Computed values

When F_O (2-fold site) in magnesium molybdate (MgMoO₄) in C2/c (sublattice concentration 1/24) is calculated with HSE06+D3(BJ) (remark: doubtful), the calculated width of the largest electronic gap close to E_F is 2.258 eV. Experimentally, MgMoO4 (C2/m) has an optical gap of 4.97 eV (the energy at which the edge's Urbach tails converge, from 100 to 500 K, by optical absorption, on a single crystal).
We ran DFT-HSE06 on the Sb1 Sc1 Te1 (100) surface in I4/mmm (10.3 Å thick) (remark: doubtful: it includes the strain energy of another functional's geometry) and found that its surface formation energy is 0.65 J/m².
We ran DFT-PBEsol on Ba1 Ge1 Li2 O4 in I-42m and found that its Hill-averaged shear modulus G_H is 35.39 GPa, its E_Hill is 92.99 GPa, its stiffness matrix element C11 is 139.2 GPa, its stiffness matrix element C12 is 66.01 GPa and its stiffness matrix element C13 is 57.20 GPa.
We ran PET-OMat-S (machine-learned potential) on Mg₃Y₂Cu₂ intermetallic in Cmmm and found that its volume per atom is 22.5 Å^3/atom.
We ran DFT-PBEsol on Ag₁₀CuAu₃ intermetallic in Pm (remark: doubtful: the k-mesh, or the interpolation on it, may be too coarse) and found that its a is 4.945 angstrom and its lattice parameter b is 2.839 angstrom.
We ran DFT-r2SCAN on the (11-20) face of vanadium carbide (V₄C₃) in R-3m (7.2 Å thick) and found that its mean nearest-neighbour distance is 1.947 angstrom, its extent of the slab's atomic coordinates along the surface normal is 5.941 angstrom and its shortest interatomic distance d_min is 1.886 angstrom.
We ran DFT-PBEsol on Rh_Fe (site 2 of 2) in iron disilicide (FeSi₂) in Cmce (sublattice concentration 1/8) and found that its calculated width of the largest electronic gap close to E_F is 0.427 eV and its calculated electronic gap between occupied and empty levels is 0.000 eV. Experiment gives undoped FeSi2 (β, Cmce) a band gap of 0.85 eV (direct).
We ran DFT-HSE06 on cadmium oxide (CdO) in Pm-3n and found that its calculated width of the largest electronic gap close to E_F is 1.553 eV and its calculated electronic gap between occupied and empty levels is 1.553 eV. Measurements on CdO (Fm-3m) find a band gap of 0.8 eV.
We ran DFT-HSE06 on L12 Fe₃Pt and found that its D(E) averaged from about 0.4 eV below to about 0.4 eV above E_F is 0.583 states/eV per atom, its spin polarization near the Fermi level is -74.99 % and its max. atomic spin moment m_s is 3.242 μB. In the lab, Fe3Pt (Pm-3m) shows an ordered moment of 2.7 μB (ordered fcc, for Fe).
We ran DFT-HSE06 on the (001) face of Co₅Pt₂ intermetallic in C2/m (11.4 Å thick) and found that its WF is 4.45 eV.
We ran DFT-r2SCAN on Al3 As4 Ga1 In2 N2 in Cm (remark: doubtful: the cell and its end members may not have kept one structure) and found that its energy relative to the composition-weighted average of In₅GaN₂As₄ and Al₅GaN₂As₄ in their Cm forms is 58.52 meV/atom.
We ran PBEsol+D3(BJ) on Ca2 Se3 Si1 Te1 in Amm2 (remark: doubtful: it includes the strain energy of another functional's geometry) and found that its energy relative to the composition-weighted average of Ca₂SiSe₄ and Ca₂SiTe₄ in their Cmmm forms is -23.94 meV/atom.
When Ti₄Mo₃ intermetallic in C2/m is calculated with r2SCAN+SOC (remark: doubtful: it includes the strain energy of another functional's geometry), the formation energy is -0.11 eV per atom.
When Cl_O (site 3 of 3) in C2 La1 Li1 O6 in C2/c (sublattice concentration 1/24) is calculated with r2SCAN+D3(BJ), the total magnetic moment per cell is 1 μB and the max. atomic spin moment m_s is 0.241 μB.
When the (10-10) face of Sc₃Rh₄Cu intermetallic in R-3m (5.1 Å thick) is calculated with HSE12, the calculated bandgap is 0.00 eV.
We ran DFT-PBEsol on Ag7In6 in R-3m (remark: without LO-TO splitting) and found that its highest Γ-point phonon frequency is 204 cm-1.
When Pt2 S1 Se1 in P-4m2 is calculated with vdW-DF-cx, the calculated electronic gap between occupied and empty levels is 0.141 eV.
We ran TM on the (100) face of barium silver gallium germanide (BaAgGaGe₂) in I-4m2 (4.6 Å thick) and found that its D(E) averaged from about 0.2 eV below to about 0.2 eV above E_F is 0.567 states/eV per atom.
We ran HSE06+D3(BJ) on neutral S_Mo (next to 4 S and 2 Se) in Mo1 S2 Se2 V1 in Pm (pure-element reservoirs, 24-atom supercell) (remark: doubtful: it includes the strain energy of another functional's geometry) and found that its energy of formation is 5.91 eV.
We ran DFT-PBEsol on W_Ti (site 1 of 3) in Ti₅Co₃ intermetallic in P4/mmm (sublattice concentration 1/20) and found that its D(E) averaged from about 0.4 eV below to about 0.4 eV above E_F is 1.053 states/eV per atom, its spin polarization near the Fermi level is 1.65 % and its max. atomic spin moment m_s is 0.460 μB.
When neutral Sn_Au in gold tin antimonide (AuSnSb) in P3m1 (pure-element reservoirs, 27-atom supercell) is calculated with r2SCAN+D3(BJ) (remark: doubtful: it includes the strain energy of another functional's geometry), the energy of formation is 0.42 eV.
We ran DFT-r2SCAN on a neutral Al-on-Sc antisite in ScPt6Al in P4/mmm (32-atom cell) and found that its D(E) averaged from about 0.4 eV below to about 0.4 eV above E_F is 0.547 states/eV per atom.
When the (100) surface of Hf2Mo3Si4 in P21/c (12.5 Å film) is calculated with WC, the D(E) averaged from about 0.2 eV below to about 0.2 eV above E_F is 0.612 states/eV per atom.
We ran DFT-r2SCAN on Al substituting for C in MgSnC2O6 in R-3 (1 in 14) and found that its mean dopant–neighbour distance over the 3 closest atoms is 1.873 angstrom and its relative change in mean atomic volume is 2.139 %.